{"formula": "rhombohedral AlB3N3P", "sg": "No. 160", "xc": "DFT (LDA)", "volume [Å³ per atom]": 8.3}
{"formula": "rhombohedral ordered AlP0.25As0.75", "sg": "No. 160", "case": "+2% biaxial (0001) strain at constant perpendicular cell length", "xc": "DD-r2SCANH", "calculated smallest direct gap [eV]": 2.784}
{"formula": "Hf3ZrS8", "sg": "Pm", "xc": "rVV10", "volume [Å³ per atom]": 23.1}
{"formula": "cubic SnPtGe", "sg": "No. 216", "xc": "DFT (r2SCAN)", "formation energy [eV per atom]": -0.32}
{"formula": "Ti2N2S", "sg": "P-3m1", "xc": "DFT (LDA)", "calculated band gap [eV]": 0.00}
{"formula": "Sc2FeRuIn2", "sg": "Amm2", "case": "+3.6% uniaxial strain along [100], other dimensions held", "xc": "r2SCAN+rVV10", "energy relative to the unstrained cell [meV/atom]": 15.34, "uniaxial stress, positive in tension [GPa]": 7.496}
{"formula": "hexagonal ordered RbGaSi0.5Ge0.5", "sg": "No. 187", "xc": "B1WC", "calculated band gap [eV]": 0.71}
{"formula": "GaVO4", "sg": "I41/a", "xc": "HISS", "elastic constant C33 [GPa]": 12.97, "elastic constant C44 [GPa]": 18.40, "Poisson's ratio (Hill average)": 0.234, "longitudinal speed of sound in a polycrystal [km/s]": 4.537, "transverse speed of sound in a polycrystal [km/s]": 2.674, "elastic Debye temperature [K]": 379.5}
{"formula": "rhombohedral bismuth sulfide", "sg": "No. 167", "case": "uniaxial strain ∥ [0001]: +0.8%", "xc": "hybrid DFT (HSE06)", "volume [Å³ per atom]": 28.0, "measured": "unstrained Bi2S3 (Pnma): volume 25.35 Å³/atom (diffraction)"}
{"formula": "trigonal ordered Sn0.25Si0.75", "sg": "No. 156", "case": "at 2 GPa", "xc": "AM05", "calculated band gap [eV]": 0.00}
{"formula": "tetragonal dimanganese arsenide", "sg": "No. 129", "case": "+3% [100] uniaxial strain, lateral dimensions fixed", "xc": "hybrid DFT (HSE06)", "calculated band gap [eV]": 0.00}
{"formula": "monoclinic HfVSi2O7", "sg": "No. 5", "case": "at 4.5 GPa", "xc": "BEEF-vdW", "calculated band gap [eV]": 1.47}
{"formula": "SrCO3", "sg": "Imm2", "xc": "DFT (r2SCAN)", "electron effective mass [electron masses]": 0.60}
{"formula": "rhombohedral Co2Ag3", "sg": "No. 166", "xc": "hybrid DFT (HSE06)", "remark": "doubtful: it relaxed to a cell whose proportions differ from the given one's by over 8%", "density of states within about 0.2 eV of the Fermi level [states/eV per atom]": 0.273, "spin polarisation near the Fermi level [%]": -14.07, "largest spin moment on one atom [μB]": 1.984}
{"formula": "trigonal Ga2AlPAs2", "sg": "No. 156", "case": "at 4 GPa", "xc": "ωB97X", "calculated smallest direct gap [eV]": 6.768}
{"formula": "B19 VPt", "xc": "hybrid DFT (HSE06)", "density of states within about 0.2 eV of the Fermi level [states/eV per atom]": 0.743, "mean Fermi velocity [10⁵ m/s]": 4.156}
{"formula": "trigonal TaTiVN3", "sg": "No. 143", "xc": "hybrid DFT (HSE06)", "remark": "doubtful: it includes the strain energy of another functional's geometry", "formation energy [eV per atom]": -1.27}
{"formula": "tetragonal ordered Hf0.75Zr0.25VGe", "sg": "No. 107", "xc": "AM05", "remark": "doubtful: it includes the strain energy of another functional's geometry", "energy of mixing from HfVGe and ZrVGe in the P4/nmm structure [meV/atom]": 0.582}
{"formula": "Li3SbTe4", "sg": "I-42m", "xc": "r2SCAN+D3(BJ)-ATM", "lowest optical phonon at the zone centre (negative if imaginary) [cm⁻¹]": 30.54}
{"formula": "Pb5S4Te", "sg": "R-3m", "case": "+1% biaxial strain in the (11-20) plane", "xc": "DFT (PBEsol)", "volume [Å³ per atom]": 27.4}
{"formula": "Ag3CuCl4", "sg": "I-42m", "case": "+3.6% biaxial strain in the (100) plane, other dimensions held", "xc": "DFT (PBEsol)", "lowest optical phonon at the zone centre (negative if imaginary) [cm⁻¹]": 27.47}
{"formula": "trigonal ordered Ga0.625Al0.375Sb", "sg": "No. 156", "xc": "DFT (r2SCAN)", "density [g/cm³]": 5.011, "mean distance to the nearest neighbour [Å]": 2.660, "lattice constant a [Å]": 4.335, "lattice constant c [Å]": 28.58, "mean distance from the Sb site to its 4 nearest neighbours [Å]": 2.663}
{"formula": "isokite (CaMgPO4F)", "xc": "WC", "calculated smallest direct gap [eV]": 5.689}
{"formula": "orthorhombic ordered In0.4Al0.4Ga0.2P0.8As0.2", "sg": "No. 44", "xc": "SevenNet-l3i5 (machine-learned potential)", "volume [Å³ per atom]": 23.5}
{"formula": "hexagonal ordered Cd0.5Hg0.5O", "sg": "No. 194", "xc": "DFT (PBEsol)", "formation energy [eV per atom]": -0.73}
{"formula": "monoclinic CsRbMg3SiAs4", "sg": "No. 3", "case": "shear strain of +1.5% between the [010] and [100] directions", "xc": "DFT (r2SCAN)", "calculated band gap [eV]": 1.46}
{"formula": "rhombohedral Zr2VMn", "sg": "No. 166", "xc": "optB86b-vdW", "magnetic moment [μB per atom]": 0.00}
{"formula": "orthorhombic iron monoaluminide", "sg": "No. 74", "case": "at 6 GPa", "xc": "DFT (PBEsol)", "magnetic moment [μB per atom]": 0.00}
{"formula": "tetragonal AgPN2", "sg": "No. 122", "case": "at 12 GPa", "xc": "PET-OMAD-S (machine-learned potential)", "volume [Å³ per atom]": 10.3}
{"formula": "rhombohedral Sr2AuCu", "sg": "No. 160", "xc": "DFT (LDA)", "density of states within about 0.2 eV of the Fermi level [states/eV per atom]": 0.566}
{"formula": "monoclinic Ba2N2I", "sg": "No. 15", "xc": "DFT (PBEsol)", "remark": "without LO-TO splitting", "highest zone-center phonon [cm⁻¹]": 1306}
{"formula": "tetragonal LaLuNb2O8", "sg": "No. 82", "xc": "DFT (PBEsol)", "volume [Å³ per atom]": 12.7}